DFT results

Compound	Symmetry	Case	Method	Remark	Result	experiment
rhombohedral CdRb$_{4}$As$_{2}$	R-3m, no. 166	same cell size and shape as K$_{4}$CdAs$_{2}$	LAK	-	hole effective mass m$_{h}$* harmonically averaged over directions 1.755 m0	-
MgLa2ZrO6	R-3	+0.5% biaxial strain in the (0001) plane	WC	-	theoretical E$_{g}$ (direct) 4.327 eV	-
monoclinic Ag$_{3}$Au$_{8}$	C2/m, no. 12	+3% equibiaxial strain in (001)	vdW-DF-cx	-	volume 17.3 Å^3/atom	-
monoclinic BiBaO$_{3}$	C2/m, no. 12	-3% axial strain in the [001] direction	GGA-PBEsol	-	near-Fermi-level density of states (DOS, window half-width ≈ 0.2 eV) 0.063 states/eV per atom; E(ε) − E(0) 6.959 meV atom⁻¹; σ (uniaxial, tension positive) -4.460 GPa	-
scheelite WSrO$_{4}$	I4$_{1}$/a, no. 88	sheared by +4.5% between the [001] and [100] axes	vdW-DF	doubtful	hole effective mass m$_{h}$* harmonically averaged over directions 3.008 m0	-
tetragonal Cu$_{2}$USi$_{2}$	P4/nmm, no. 129	-	PBEsol+SOC	-	total magnetic moment per atom 0.36 μ_B/atom	Cu2USi2 (I4/mmm): saturation moment per atom 0.31 μB (single crystal, 4.2 K, magnetisation)
tetragonal ordered K$_{0.75}$Rb$_{0.25}$Cl$_{2}$F	I4/mmm, no. 139	-	r²SCAN	-	ΔH$_{f}$ -1.54 eV/atom	-
TaPt2Ni	I4/mmm	+1% uniaxial strain along [001]	r²SCAN	-	volume 14.6 Å^3/atom	-